When tin replacing aluminum (Sn_Al) (11-fold site) in trigonal Ti₂NbAl₃ (P-3m1, no. 164) (site fraction 1/18) is calculated with DFT (PBE), the electronic density of states near the Fermi level (within about 0.4 eV) is 0.654 states/eV per atom. In experiments on TiCu (P4/nmm), the volume is 14.22 Å³/atom (diffraction). We ran SevenNet-0 (machine-learned potential) on γ-TiCu (P4/nmm, no. 129) and found that its cell volume per atom is 14.4 A^3/atom.